Simulation summary

Calculations on SnHfO$_4$ in Cmmm with r²SCAN yield a computed band gap of 3.05 eV.
With PBEsol, we obtain for a (001) slab of AlNO$_4$ in P2$_1$ (7.9 Å thin film) a computed band gap of 1.84 eV.
Calculations on a (0001) slab of β-germanium(IV) nitride in P6$_3$/m (6.2 Å thin film) with HSE06@PBE yield a computed band gap of 2.40 eV.
With PBE, we obtain for a (10-10) slab of Sc$_2$AlN$_3$ in P-3m1 (5.4 Å thin film) a computed band gap of 1.88 eV.
With B3LYP, we obtain for HfZrSn$_3$S$_5$Se$_5$ in P3m1 a computed band gap of 1.52 eV.
Calculations on AsF5 in I4/m with HSE06 yield a computed band gap of 6.22 eV.
With PBEsol, we obtain for a (10-11) slab of Ca$_2$P in R-3m (10.6 Å thin film) a computed band gap of 0.00 eV.
As measured, bulk Zr0.5Ti0.5O2 (alloy, Pbcn) has a band gap of 3.65 eV (diffuse reflectance at room temperature). With PBEsol, we obtain for a (100) slab of ordered Zr$_{0.5}$Ti$_{0.5}$O$_2$ in I-4m2 (3.9 Å thin film) a computed band gap of 3.66 eV.